First-principles data

Formula, Space group, System, Theory, Result, measured
(P4N4Br8)(BrCl)2, #2, -, r2SCAN+D4, density ρ 3.18 g cm⁻³; E_compound − E_competing phases 91 meV atom⁻¹, -
KSr3GeCl3, #107, -, HSEsol, magnetization M 0.0 μ_B/atom, -
SrCaGa4H4, #164, -, r2SCAN, density ρ 4.56 g cm⁻³; cohesive energy (E_coh) 2.94 eV atom⁻¹; density of states at the Fermi level 0.04 per eV per atom, -
CsCdScSe3, Cmcm, -, r2SCAN+rVV10, volume 29 Å³/atom, -
α-HgS, -, -, r2SCAN, electronic part of the relative permittivity at the r²SCAN level 7.65, "electronic permittivity 6.3 (α, in the basal plane)"
ThRh6SbAs3, P-6m2, -, r2SCAN, volume 17 Å³/atom, -
Ti4AlAs, #97, -, r2SCAN, magnetization M 0.0 μ_B/atom, -
Li2GdGaS4, I-42m, -, r2SCAN, magnetization M 0.0 μ_B/atom, -
EuPdPb, #62, -, PBE, volume 25 Å³/atom, -
PtBS3, #162, -, r2SCAN, density ρ 5.56 g cm⁻³; cohesive energy (E_coh) 4.58 eV atom⁻¹, -
Sc3Fe4AlGe, #24, transition: Curie, PBE force theorem, θ_CW (magnetic force theorem) 924 K; width of the magnon spectrum from force-theorem calculations 556 meV; spin-wave stiffness constant (magnetic force theorem) 371 meV Å², -
CdNiF5, #15, -, r2SCAN+U, density ρ 4.77 g cm⁻³; E_compound − E_competing phases 13 meV atom⁻¹, -
LiTlMgTe2, #119, -, HSEsol, computed direct band gap 2.61 eV; density ρ 5.65 g cm⁻³; E_compound − E_competing phases 32 meV atom⁻¹, -
AgAuO2, I41/amd, -, r2SCAN+rVV10, formation energy per atom -0.1 eV atom⁻¹, -
MnTiBr5, #2, -, r2SCAN+U+rVV10, formation energy per atom -1.4 eV atom⁻¹, -
Lu2Te3, #167, -, r2SCAN+rVV10, density ρ 7.33 g cm⁻³; E_compound − E_competing phases 42 meV atom⁻¹; cohesive energy (E_coh) 4.85 eV atom⁻¹, "Lu2Te3 (orthorhombic, Fddd): density 7.8 g/cm³ (298 K)"
Th2Rh3Ge5, Ibam, -, r2SCAN, volume 18 Å³/atom, -
Cs2FeAuF6, #225, -, r2SCAN, volume 18 Å³/atom, -
Cs2ZnFeO4, I-4, -, r2SCAN+rVV10, density ρ 5.36 g cm⁻³; cohesive energy (E_coh) 4.09 eV atom⁻¹, -
NbW2O3, #123, -, r2SCAN, volume 12 Å³/atom, -
Lu2Co15Cu2, #166, -, r2SCAN, magnetization M 1.3 μ_B/atom, -
Ge2VO6, P42/mnm, -, r2SCAN+U, maximum local magnetic moment 0.82 μ_B; J_s 0.00 T; min(E_non-FM) − E_FM -8 meV per magnetic atom, -
SmScAs, #129, -, PBE, density ρ 6.42 g cm⁻³; E_compound − E_competing phases -8 meV atom⁻¹; density of states at the Fermi level 0.79 per eV per atom, -
Na4HgP2, R-3m, -, r2SCAN+rVV10, volume 26 Å³/atom, volume 26.32 Å³/atom (diffraction)
PdICl, #7, -, r2SCAN+rVV10, formation energy per atom -0.5 eV atom⁻¹, -
ClO2F, Cm, -, HSE06+D3, computed direct band gap 5.24 eV; density ρ 2.00 g cm⁻³, -
Li4SeO5, I4/m, -, r2SCAN, magnetization M 0.0 μ_B/atom, -
Fe2Be3Ga, #166, -, r2SCAN, magnetization M 0.8 μ_B/atom, -
Hf2OsAl3, P63/mmc, no spin, r2SCAN, volume 17 Å³/atom, -
Zr3Te4S, R-3m, -, r2SCAN, density ρ 6.01 g cm⁻³; E_compound − E_competing phases 36 meV atom⁻¹; cohesive energy (E_coh) 4.87 eV atom⁻¹; density of states at the Fermi level 0.28 per eV per atom, -
PbFe3Ti4O12, Im-3, -, r2SCAN+U, density ρ 5.89 g cm⁻³; E_compound − E_competing phases 44 meV atom⁻¹, -
Na2CN2, #12, -, r2SCAN, magnetization M 0.0 μ_B/atom, -